Simulation summary

Pd2Ag4SrBa (space group C2/m), 2 + 2 superlattice by PET-OMAD-S (machine-learned potential) => shear modulus (Hill average) 18.07 GPa, Young's modulus (Hill average) 47.48 GPa, Poisson's ratio (Hill average) 0.314, longitudinal speed of sound in a polycrystal 2.881 km/s, transverse speed of sound in a polycrystal 1.500 km/s, elastic Debye temperature 177.1 K
Rh3GdC (space group Pm-3m) by PBEsol => lattice constant a 4.135 Å, density 11.23 g/cm³, mean distance to the nearest neighbour 2.239 Å, mean distance from Rh to its 2 nearest neighbours 2.067 Å; vs experiment: a = 4.134 Å (cubic perovskite, 13 K, powder XRD)
wolframite-type VInO4 by BEEF-vdW => calculated band gap 1.6 eV
TiRu3Al2 (space group Cmmm) by r2SCAN => volume 14 Å³/atom
3R-AlAgO2 by vdW-DF2 (remark: doubtful) => hole mass (harmonic mean over directions) 1.143 m_e
GaCuTa4 (space group I422) by PBEsol => volume 16 Å³/atom
3R-TaSe2 by r2SCAN+D3(BJ) => density of states within about 0.4 eV of the Fermi level 0.626 states/eV per atom
Ag2AlGaO4 (space group R-3m), 2 + 2 superlattice by PBEsol => formation energy -1.7 eV/atom